According to BEEF-vdW, a PrAl₂Si₂(101̄1) slab [P3̄m1] (d_slab = 6.4 Å) has a calculated band gap E_g of 0.00 eV.
At the r2SCAN level, a slab cut parallel to the (110) plane of Au₂Al (t ≈ 8 Å, outermost Al atoms replaced with Ga) shows a calculated band gap E_g of 0.00 eV.
As measured, Be3N2 (Ia-3) has a band gap of 3.8 eV (film, ellipsometry). According to N12-SX, a beta-beryllium nitride(101̄0) slab (d_slab = 9.8 Å) has a calculated band gap E_g of 3.98 eV.
At the PBEsol level, an Au₃In₄Sb₂(010) slab [Immm] (d_slab = 9.4 Å) shows a calculated band gap E_g of 0.00 eV.
At the HSEsol level, La3YRu4Pb4Si4 [Cm] shows a calculated band gap E_g of 0.00 eV.
According to vdW-DF-cx, a slab cut parallel to the (110) plane of TiRuRhZn (~8 Å thick) has a calculated band gap E_g of 0.00 eV.
At the HSE06 level, CsAcTe2 [R-3m] shows a calculated band gap E_g of 2.56 eV.
At the HSE06 level, Sr5SSe4 [I4/mmm] shows a calculated band gap E_g of 3.12 eV.